orthorhombic NaYSnTe<sub>3</sub> (space group Imm2, No. 44) by r2SCAN+rVV10 → calculated smallest direct gap 1.47 eV
hexagonal aluminum orthoborate (space group P-62c, No. 190) by r²SCAN (remark: without LO-TO splitting) → maximum zone-center phonon frequency (no LO-TO splitting) 1278 cm-1
monoclinic TlAsS<sub>2</sub> (space group Cc, No. 9), temperature: 300 by Boltzmann equation in PET-MAD, on a structure that the potential relaxed and DFT didn't → average phonon thermal conductivity at room temperature from Boltzmann transport with an ML potential 0.48 W/m·K, lattice thermal conductivity along the most conductive direction at room temperature from the Boltzmann transport equation with a machine-learned potential 0.79 W/m·K, lattice contribution to the thermal conductivity at room temperature, minimized over direction (Boltzmann equation, ML interatomic potential) 0.24 W/m·K, κ<sub>L</sub>,max/κ<sub>L</sub>,min at room temperature (MLIP, BTE) 3.22, isotropic average of κ<sub>l</sub> at room temperature in the absence of isotopic disorder (MLFF-based Boltzmann transport calculation) 0.49 W/m·K, mean relative phonon linewidth at room temperature (BTE, machine-learning potential) 7.05 % [measured: TlAsS2 (P21/c): thermal conductivity = 0.95 W/(m K) (300 K)]
half-Heusler TiNiGe (space group F-43m) by HSE06 → calculated smallest direct gap 1.85 eV
Re2B (space group P63/mmc) by r²SCAN → V/N 12.0 Å^3/atom
orthorhombic MgBi<sub>2</sub>O (space group Pmna, No. 53) by r²SCAN → mean imaginary relative permittivity ε″ due to interband transitions in the 800–2500 nm range 93.4, volume-normalized absorption cross-section of a small spherical particle in water, averaged over λ = 700–1350 nm 1.0 μm² per μm³, volume-normalized absorption cross-section of a small spherical particle in water, averaged over λ = 400–700 nm 4.7 μm² per μm³
BaAgP (space group P63/mmc) by HSE06 → calculated E<sub>gap</sub> 0.75 eV
rhombohedral Al<sub>3</sub>Zr<sub>10</sub>N<sub>16</sub> (space group R-3m, No. 166) by r2SCAN, for the best-conducting or the mean polarisation → lowest plasmon energy for the most conductive or the average polarisation 0.90 eV
monoclinic Sr<sub>3</sub>Mg<sub>3</sub>Pt<sub>5</sub>TiO<sub>18</sub> (space group C2, No. 5) by r²SCAN → calculated E<sub>gap</sub> 2.46 eV
triclinic BaGa₃AlThN₆ (space group #1), start: r²SCAN by G0W0@r2SCAN → min. E<sub>g</sub>^dir (G0W0, r2SCAN start) 3.70 eV, offset of the smallest direct gap above the band gap in G0W0 starting from r2SCAN 0.09 eV
cubic Sc<sub>4</sub>Tc<sub>3</sub>Ni (space group Im-3m, No. 229), spin-orbit: if heavy by r2SCAN with the coupling to phonons → r2SCAN electronic specific heat coefficient γ, including any spin-orbit correction 55.81 mJ/(mol K²)
monoclinic SrGa<sub>2</sub>P<sub>2</sub> (space group P2/m, No. 10), temperature: 900, bands: hse06, carriers: holes, doping: 19 by strained cells' levels (r2SCAN, without spin-orbit coupling) → hole deformation potential Ξ<sub>h</sub> 1.8 eV
trigonal K<sub>3</sub>BaCoHf<sub>4</sub>O<sub>12</sub> (space group P3m1, No. 156) by r2SCAN+rVV10 → density 7.17 g/cm3, crystal binding energy relative to isolated atoms 6.40 eV atom⁻¹
orthorhombic lithium superoxide by HSE06, on the structure from r2SCAN → electronic part of the relative permittivity (ε<sub>el</sub>) 2.73
rhombohedral Ti<sub>3</sub>Nb<sub>3</sub>SbTe<sub>13</sub> (space group R3m, No. 160), temperature: 600, bands: hse06, carriers: holes, doping: 21 by strained cells' stresses (r2SCAN+rVV10) → input longitudinal modulus for the AMSET calculation 178 GPa
MgIn2S4 (space group R-3m), (0001) surface by r2SCAN+rVV10 → ionization energy 7.27 eV
(001) monoclinic Ge<sub>2</sub>Si<sub>5</sub>As<sub>5</sub> surface (space group P2/m, No. 10) by r²SCAN → surface energy γ 0.24 J m-2
(001) monoclinic RuPtAl<sub>2</sub> surface (space group P2<sub>1</sub>, No. 4) by r²SCAN → surface energy γ 1.97 J m-2
Ca7Ge4Cl28 (space group P-1) by r2SCAN+rVV10 → shear modulus G 5 GPa, Young's modulus E 14 GPa
(101) orthorhombic Ta<sub>5</sub>Mo<sub>4</sub>B<sub>2</sub> surface (space group Cmmm, No. 65) by r²SCAN → vacuum work function 4.61 eV
Ba4Mn3O10 (space group Cmce) by r2SCAN+U → net magnetic moment μ 0.00 Bohr magnetons per atom
cubic nitrosonium hexafluoroarsenate (space group Pa-3, No. 205) by HSE06 → calculated smallest direct gap 5.02 eV
Ge2W2Mo3N4Te6S2 (space group P3) by HSE06 → calculated E<sub>gap</sub> 1.55 eV
inverse perovskite strontium lithium hydride by r2SCAN+rVV10 → dn_avg/dP 6.86 10⁻³ per GPa, max. stress optical coefficient (SOC) 10.62 per TPa, highest AO figure of merit for longitudinal acoustic waves 2.70 10⁻¹⁵ s³/kg, maximum n⁷p²/(ρv) for Brillouin scattering 208.8 10⁻⁹ m² s/kg